Crystal; Space group; System; Method; Remark; Result; measured
Mg3CdZn2Te6; Cm; -; HSE06; -; computed minimum direct energy gap 2.437 eV; -
BiSe2; C2/m; -3.6% uniaxial strain along [010]; HSE06+D3; -; "computed minimum direct energy gap 1.270 eV; energy difference ΔE with respect to the unstrained lattice 7.201 meV/atom; uniaxial tensile stress (negative in compression) -2.314 GPa"; -
CsLiO8BrCl; R3m; -; MN12-SX; -; "computed minimum direct energy gap 5.208 eV; median optical excitation energy 13.72 eV"; -
C10H10Br2N2; P-1; -; EV93; -; computed minimum direct energy gap 1.072 eV; -
delta-K3AlF6; -; -; TASK; -; computed minimum direct energy gap 10.35 eV; -
MgSn2O3; P3m1; -; HISS; -; computed minimum direct energy gap 2.529 eV; -
MgCd3SeTe3; R3m; -; B1WC; -; computed minimum direct energy gap 1.673 eV; -
HgZnSSe; P6_3mc; -; PBE0; -; computed minimum direct energy gap 1.874 eV; -
C4H6I2N2Zn; Cmcm; at 8 gigapascals; rVV10; -; computed minimum direct energy gap 2.727 eV; -
RbKCdO2; I4mm; +3% biaxial strain in (001), no Poisson relaxation; HSE06; -; "computed minimum direct energy gap 2.946 eV; median optical excitation energy 7.734 eV; energy difference ΔE with respect to the unstrained lattice 5.880 meV/atom; ⟨σ∥⟩ (tension positive) 1.290 GPa"; -
TiGeSe4O12; P-1; -; sX-LDA; -; computed minimum direct energy gap 4.477 eV; -
Mg3P2O8; Cmce; ε_biax = -1% in the (001) plane; HSE06; -; computed minimum direct energy gap 7.655 eV; -
TlInCl6; C2; -; HSE06+D3; -; computed minimum direct energy gap 3.869 eV; -
InGa3P4; P3m1; ε_biax = -1% in the (10-10) plane; HSE06; -; computed minimum direct energy gap 1.664 eV; -
SbGaO3; R3m; at the lattice parameters of SbAlO3; HSE06; -; computed minimum direct energy gap 4.375 eV; -
Ba2Al3GaSe8; Pm; -; PBEsol; -; computed minimum direct energy gap 2.660 eV; -
Cd6S5Te; R3; at 1.5 gigapascals; M06-SX; -; computed minimum direct energy gap 2.007 eV; -
C2H5F6N2Sb; P21/c; -; HSE06+D3; -; computed minimum direct energy gap 6.963 eV; -
Ba2Sr2Se3Te; I4/mmm; at 6 GPa; HSE06; -; computed minimum direct energy gap 2.297 eV; -
AgAl3P2Se2; P-4m2; -; PBEsol; -; computed minimum direct energy gap 1.241 eV; -
KNaNb2O6; Pmm2; -; PBEsol; doubtful; computed minimum direct energy gap 2.075 eV; -
C4H6O2S2; P-1; -; RS-DDH+SOC; -; computed minimum direct energy gap 5.192 eV; -
InB2Al4N7; R3m; -; r2SCAN; -; computed minimum direct energy gap 1.423 eV; -
C9H4Cl3IO; P-1; at 6 gigapascals; MN15; -; computed minimum direct energy gap 5.801 eV; -
SiH4; C2/c; -; DD-r²SCANH; -; "computed minimum direct energy gap 10.32 eV; median optical excitation energy 12.55 eV"; -
LaRhH6; R-3m; -; HSE06; -; "computed minimum direct energy gap 3.240 eV; mh* (harmonic average over directions) 0.365 m_e; G_VRH 46.56 GPa; VRH Young's modulus 114.2 GPa; c11 149.3 GPa; c12 38.49 GPa"; -
Na2NiO3; C2/m; at the lattice parameters of Na2PdO3; GW (G0W0@PBEsol); -; computed minimum direct energy gap 1.540 eV; -
AlN; Fm-3m; -1.5% [001] uniaxial strain; WC; -; computed minimum direct energy gap 5.856 eV; AlN (F-43m): smallest direct gap 5.93 eV (film, spectroscopic ellipsometry)
LiCa2AgCl6; R3; +2% biaxial strain in the (0001) plane; HSE06; -; "computed minimum direct energy gap 5.255 eV; mh* (harmonic average over directions) 2.810 m_e; energy difference ΔE with respect to the unstrained lattice 1.861 meV/atom; ⟨σ∥⟩ (tension positive) 0.885 GPa"; -
Y6ScInN8; P2/m; ε_biax = -1.5% in the (100) plane; HSE06; -; computed minimum direct energy gap 1.434 eV; -
Ba2ZnO3; Immm; -; PBEsol; -; computed minimum direct energy gap 0.829 eV; -
HfZrTi2O8; P422; -; LDA+U; -; computed minimum direct energy gap 3.449 eV; -